Computed values

fluorite ceric oxide, under biaxial strain of +1% in the (001) plane | r2SCAN | energy relative to the unstrained cell: 2.862 meV/atom | mean in-plane stress, positive in tension: 3.954 GPa
AuLuSn (P6$_{3}$mc) | SevenNet-0 (machine-learned potential) | energy of formation: -0.8 eV/atom
AlBP$_{2}$ (P3m1), under biaxial strain of +0.5% in the (11$\bar{2}$0) plane | PBEsol | bulk modulus: 105 GPa
antifluorite dilithium telluride, uniaxially strained by +2.4% along [111] | mBJ | mean electron mass: 0.39 m_e
gallium monophosphide, under biaxial strain of -1% in the (111) plane | GFN1-xTB (tight binding) | energy relative to the unstrained cell: 2.187 meV/atom | mean in-plane stress, positive in tension: -1.589 GPa
Ga$_{3}$Nb (I4/mmm) | PBEsol (remark: doubtful) | resistivity times mean free path, ρλ (along c): 35.56 10⁻¹⁶ Ω m²
sphalerite-type cadmium(II) selenide | LDA | mean electron mass: 0.05 m_e; vs experimental value: CdSe (F-43m): electron mass = 0.119 m_e (film, doped, 10.5 nm, 4.2 K, cyclotron resonance)
Ga$_{3}$LaRh (I4mm) | PBEsol | bulk modulus: 95 GPa
HfO$_{4}$Sn (Cmmm) | PBEsol | bulk modulus: 207 GPa
CHfMoTi (P6$_{3}$mc) | PBEsol | density of states within about 0.2 eV of the Fermi level: 1.144 states/eV per atom
zinc-blende aluminum monophosphide (F$\bar{4}$3m), under biaxial strain of -1.5% in the (001) plane | LDA (VWN) | hole mass (harmonic mean over directions): 0.344 m_e
AsGaInP$_{3}$ (P3m1) | PET-OMAD-S (machine-learned potential) | volume: 22 Å³/atom